Computed values

Calculations on a Sb atom occupying a Te lattice site in Cd5 S2 Se2 Te1 in No. 8 (1 out of 4) with r²SCAN yield an a of 22.56 Å, a b lattice parameter of 4.239 Å, a c lattice constant of 6.184 Å, an average distance from the impurity site to the 4 nearest atoms of 2.765 Å and a per-atom volume change ΔV/V0 of -0.246 %.

With r2SCAN+D3(BJ), we obtain for S8 Sn2 Ti1 V1 in No. 10 an a of 5.712 Å, a b lattice parameter of 7.022 Å, a c lattice constant of 6.232 Å, a crystallographic density Dx of 3.937 g/cm³, an average nearest-neighbor distance ⟨dNN⟩ of 2.441 Å and a β (conventional cell) of 90.73 deg.

With r²SCAN, we obtain for a Se atom occupying a S lattice site (site 1 of 3) in Ba2 Cd1 S3 in No. 62 (1 out of 24) an a of 8.995 Å, a b lattice parameter of 4.378 Å, a c lattice constant of 17.40 Å, an average distance from the impurity site to the 2 nearest atoms of 2.661 Å and a per-atom volume change ΔV/V0 of 0.496 %.

With r²SCAN, we obtain for a N atom occupying an O lattice site (site 2 of 6) in Nb1 O5 Ta1 in No. 5 (5% N doping) an a of 12.89 Å, a b lattice parameter of 4.883 Å, a c lattice constant of 5.559 Å, an average distance from the impurity site to the 2 nearest atoms of 1.981 Å and a per-atom volume change ΔV/V0 of 0.711 %.

With r²SCAN, we obtain for an In atom occupying a Si lattice site in akimotoite (MgSiO3) (1 out of 8) an a of 4.817 Å, a c lattice constant of 13.63 Å, an average distance from the impurity site to the 6 nearest atoms of 2.090 Å and a per-atom volume change ΔV/V0 of 4.201 %.

With rVV10, we obtain for alpha-MoO3 in No. 62 an a of 14.10 Å, a b lattice parameter of 3.716 Å and a c lattice constant of 3.944 Å. Experimentally, MoO3 (Pnma) has a = 13.853, b = 3.696, c = 3.961 Å (293 K, diffraction, on the paper's own axes).

Calculations on As substituting for Te (next to 2 Ga and 1 In) in In4Ga2Te3Se3 in Cm (1 in 9) with r2SCAN+D3(BJ) yield an a of 20.52 Å, a b lattice parameter of 4.079 Å, a c lattice constant of 9.630 Å, an average distance from the impurity site to the 3 nearest atoms of 2.475 Å and a per-atom volume change ΔV/V0 of -1.699 %.

Calculations on C1 Ge5 Si2 in No. 6 with r²SCAN yield an a of 6.541 Å, a b lattice parameter of 3.785 Å, a c lattice constant of 6.577 Å and a β (conventional cell) of 109.7 deg.

Calculations on Sn2Si5Ge7 in P1 with r²SCAN yield an a of 4.032 Å, a b lattice parameter of 9.032 Å and a c lattice constant of 9.873 Å.

With r²SCAN, we obtain for As substituting for Ge in BaNi2Ge in P63/mmc (1 in 8) an a of 4.130 Å, a c lattice constant of 11.08 Å, an average distance from the impurity site to the 6 nearest atoms of 2.412 Å and a per-atom volume change ΔV/V0 of -0.222 %.

Calculations on a Sc atom occupying a Zr lattice site (site 1 of 3) in Hf1 S7 Se1 Zr3 in No. 156 (1 out of 9) with r2SCAN+D3(BJ) yield an a of 3.672 Å, a c lattice constant of 23.24 Å, an average distance from the impurity site to the 6 nearest atoms of 2.569 Å and a per-atom volume change ΔV/V0 of -1.279 %.

With r²SCAN, we obtain for a Sc atom occupying a Hf lattice site (8-fold site) in Ge1 Hf3 O8 in No. 121 (1 out of 12) an a of 4.988 Å, a c lattice constant of 10.44 Å, an average distance from the impurity site to the 8 nearest atoms of 2.225 Å and a per-atom volume change ΔV/V0 of 0.142 %.

With r²SCAN, we obtain for As substituting for P in NaHgPO4 in Cmcm (1 in 4) an a of 5.910 Å, a b lattice parameter of 9.454 Å, a c lattice constant of 6.504 Å, an average distance from the impurity site to the 4 nearest atoms of 1.690 Å and a per-atom volume change ΔV/V0 of 2.154 %.

With r²SCAN, we obtain for ZrTiSi in P31m an a of 7.031 Å and a c lattice constant of 3.703 Å.

Calculations on Au1 In1 Mg1 in No. 189 with r²SCAN yield an a of 7.781 Å and a c lattice constant of 3.449 Å.

With r²SCAN, we obtain for an Al atom occupying an Ag lattice site in Ag1 In1 Se2 in No. 166 (1 out of 7) an a of 3.986 Å, a c lattice constant of 19.55 Å, an average distance from the impurity site to the 6 nearest atoms of 2.674 Å and a per-atom volume change ΔV/V0 of -0.627 %.

Calculations on a W atom occupying a Zr lattice site (next to 4 Au, 4 In and 4 Zr) in Au2 In1 Zr3 in No. 123 (1 out of 12) with r²SCAN yield an a of 3.095 Å, a c lattice constant of 12.50 Å, an average distance from the impurity site to the 12 nearest atoms of 3.018 Å and a per-atom volume change ΔV/V0 of -1.956 %.

Calculations on Au3InAl in P21/m with r²SCAN yield an a of 5.438 Å, a b lattice parameter of 4.320 Å, a c lattice constant of 8.085 Å, a crystallographic density Dx of 12.81 g/cm³, an average nearest-neighbor distance ⟨dNN⟩ of 2.675 Å and a β (conventional cell) of 91.51 deg.

With r²SCAN, we obtain for a Bi atom occupying a Ni lattice site (site 1 of 2) in Ba1 Ni4 O8 in No. 166 (6.25% Bi doping) an a of 5.731 Å, a c lattice constant of 18.99 Å, an average distance from the impurity site to the 6 nearest atoms of 2.082 Å and a per-atom volume change ΔV/V0 of 1.960 %.

Calculations on Ag1 Hf1 In1 S3 in No. 63 with r²SCAN yield an a of 3.637 Å, a b lattice parameter of 15.29 Å, a c lattice constant of 10.01 Å, a crystallographic density Dx of 5.937 g/cm³, an average nearest-neighbor distance ⟨dNN⟩ of 2.540 Å and a shortest nearest-neighbor distance of 2.491 Å.

Calculations on HfMoAs in P31m with r²SCAN yield an a of 7.088 Å and a c lattice constant of 3.475 Å.

Calculations on Ba3 O7 Ta2 in No. 139 with r²SCAN yield an a of 4.082 Å and a c lattice constant of 21.66 Å.

Calculations on LiMgInO3 in Imm2 with HSE06 yield an a of 3.098 Å, a b lattice parameter of 4.255 Å, a c lattice constant of 9.298 Å, a crystallographic density Dx of 5.258 g/cm³, an average nearest-neighbor distance ⟨dNN⟩ of 2.123 Å and a shortest nearest-neighbor distance of 2.108 Å.

With r²SCAN, we obtain for Al4 Ni1 Rh2 Ru1 in No. 99 an a of 2.978 Å, a c lattice constant of 11.62 Å, a crystallographic density Dx of 7.634 g/cm³, an average nearest-neighbor distance ⟨dNN⟩ of 2.534 Å and a shortest nearest-neighbor distance of 2.495 Å.